First-principles data

CuSnO2 in P4mm, sheet, 1 layer; MACE-MPA-0 (machine-learned potential) (remark: doubtful: it includes the strain energy of another functional's geometry); energy of formation: -0.96 eV/atom
hexagonal HfSSe in P-6m2, substitutional As impurity at the Se site, substituted fraction x = 1/8; PBE (remark: doubtful: it includes the strain energy of another functional's geometry); substitution energy: 1.85 eV
GeSi5N8 in Pm; r²SCAN; lattice constant a: 7.661 Å; lattice constant b: 2.934 Å; lattice constant c: 7.684 Å; β of the conventional cell: 119.8 °
Li2CO3 in C2/m; MACE-MPA-0 (machine-learned potential); volume: 9.5 Å³/atom; vs lab value: Li2CO3 (C2/c): volume 9.74 Å³/atom (diffraction)
IrAl in P3m1, Si substituting for Al (site 2 of 4), under -3% of biaxial strain in the (0001) plane, 1 in 16; PBEsol; density of states within about 0.4 eV of the Fermi level: 0.551 states/eV per atom
trigonal SnO2(0001) surface in P3221, 8.4 Å thick film; r2SCAN+rVV10; electron affinity: 5.27 eV; vs lab value: SnO2 (P42/mnm): electron affinity 4.8 eV
C49 ZrSi2, substitutional Ga impurity at the Si site (next to 4 Si and 4 Zr), +1.2% (001) epitaxial strain, dopant fraction 1/20; PBE; density of states within about 0.4 eV of the Fermi level: 0.228 states/eV per atom
monoclinic ScAl2In3N6 in Cm; PBEsol; volume: 13.5 Å³/atom